DFT results

Calculations on Cr2Nd2BaO7 (I4/mmm, tetragonal) with r2SCAN meta-GGA yield an atomic volume of 12.8 Å3/atom.
Calculations on Ge11SiN16 (Pm, monoclinic) with r2SCANh yield an atomic volume of 12.1 Å3/atom.
Calculations on CdAs2O6 (P-31m, trigonal) with r2SCAN meta-GGA yield an atomic volume of 11.1 Å3/atom. In experiments on it, the volume is 10.91 Å³/atom (293 K, diffraction).
Calculations on CdSb2Se4 (C2/m) with r2SCAN meta-GGA yield an atomic volume of 28.5 Å3/atom.
With r2SCAN meta-GGA, we obtain for CsSiTe3 (Cc, monoclinic) an atomic volume of 40.4 Å3/atom.
Calculations on Zr12C8N4P (P3m1, trigonal) (no spin) with r2SCAN meta-GGA yield an atomic volume of 13.2 Å3/atom.
Calculations on Mo2S3 (P21/m, monoclinic) with r2SCAN+rVV10 yield an atomic volume of 16.5 Å3/atom. Experiment gives Mo2S3 (P21/m) a volume of 16.48 Å³/atom (diffraction).
Calculations on ZnFe (Pm-3m, cubic) (no spin) with r2SCAN meta-GGA yield an atomic volume of 11.5 Å3/atom.
With r2SCAN meta-GGA, we obtain for HfTa3Si2 (Fmm2) an atomic volume of 16.5 Å3/atom.
With r2SCAN meta-GGA, we obtain for TcSc16Bi15O48 (R3, rhombohedral) an atomic volume of 13.6 Å3/atom.
With r2SCAN meta-GGA, we obtain for In2Ni3La (P-62m, hexagonal) an atomic volume of 18.0 Å3/atom.
With r2SCAN meta-GGA, we obtain for Mg2Sr2As3 (C2/m, monoclinic) an atomic volume of 26.0 Å3/atom.